Simulation summary

Task: estimate the r²SCAN result for Mg2Zn(0001) (P63/mmc, no. 194).
Answer: surface energy σ 0.67 J/m^2

Q: What does r²SCAN give for MgZnPN3 (Cc)?
A: The volumetric mass density is 4.24 g/cm³, the energy relative to competing phases is -1 meV/atom and the atomisation energy per atom is 4.32 eV per atom.

Q: What does HSE06 give for BaSr2Be2O3Te2 (R32, no. 155)?
A: The net magnetic moment μ is 0.00 μB/atom.

Task: estimate the r²SCAN+rVV10 result for SrMg2Se3 (P-3m1, no. 164).
Answer: elastic shear modulus 36 GPa and Young's modulus 91 GPa

Task: estimate the r²SCAN result for TbPtGa (Pnma).
Answer: elastic shear modulus 31 GPa and Young's modulus 87 GPa

Task: estimate the r²SCAN result for Ca9In2O12 (P1).
Answer: net magnetic moment μ 0.00 μB/atom

Q: What does r²SCANh give for Sr16Ti6IrNbO32 (P-1, no. 2)?
A: The volumetric mass density is 5.40 g/cm³.

Task: estimate the HSE06 result for Bi3Sb5O12 (I-43m, no. 217).
Answer: computed electronic band gap 3.78 eV

Q: What does r²SCAN give for Zr3Ta6C8 (P-31m, no. 162) (spin polarization neglected)?
A: The formation energy per atom is -0.86 eV per atom.

Q: What does PBEsol give for ZnGeO3(1 0 0) (C2/m, no. 12)?
A: The surface energy σ is 0.16 J/m^2.

Task: estimate the r²SCAN result for β-MoGe2(1 0 3).
Answer: electron work function 4.48 eV

Task: estimate the PBEsol result for C49 HfSi2.
Answer: V/N 15.9 Å3/atom
Measurements on it find a volume of 16.23 Å³/atom (diffraction).

Q: What does r²SCAN give for BaPdAs (P213, no. 198)?
A: The computed electronic band gap is 0.00 eV.

Task: estimate the r²SCAN result for Li4MgZr3N6 (P3m1).
Answer: V/N 10.9 Å3/atom

Q: What does r²SCAN+U give for Mo3O8 (C2/m, no. 12)?
A: The volumetric mass density is 4.00 g/cm³ and the energy relative to competing phases is 30 meV/atom.

Task: estimate the r²SCAN result for In2VO4(AsO4) (Amm2, no. 38).
Answer: formation energy per atom -1.94 eV per atom

Q: What does PBEsol give for KTh2Te2Se (P-3m1, no. 164)?
A: The V/N is 31.7 Å3/atom.

Task: estimate the r²SCAN result for LaHfSbO6 (P312, no. 149).
Answer: formation energy per atom -2.95 eV per atom

Task: estimate the r²SCAN result for the neutral O vacancy in SrLa7Cr4Ru4O24 (Pm, no. 6) (μ_O at the O-rich limit).
Answer: defect formation energy 3.96 eV

Task: estimate the r²SCAN+rVV10 result for Tl4HfSe4 (P-1, no. 2).
Answer: formation energy per atom -0.84 eV per atom

Q: What does r²SCAN give for Pd6Zn2B (Fm-3m, no. 225)?
A: The computed electronic band gap is 0.00 eV.

Task: estimate the r²SCAN+rVV10 result for Cu5Al25TeS39 (P1, no. 1).
Answer: net magnetic moment μ 0.00 μB/atom

Q: What does r²SCAN+rVV10 give for InCrNbO7 (R-3, no. 148)?
A: The formation energy per atom is -2.13 eV per atom.

Task: estimate the r²SCAN result for the (20-1) surface of ThCN (C2/m) (remark: on (20−1), N next to Th, H to N and Th).
Answer: dissociation barrier of adsorbed NH3 (r2SCAN) 0.70 eV and r2SCAN TS energy for NH3 dissociation relative to the gas-phase molecule and clean surface -0.06 eV